How well do first-principles methods describe Na3Fe3(PO4)4 (C2/c)?

Volume. Calculations give 12.79 Å³/atom with r²SCAN+U. In the lab it is 12.72 Å³/atom (diffraction).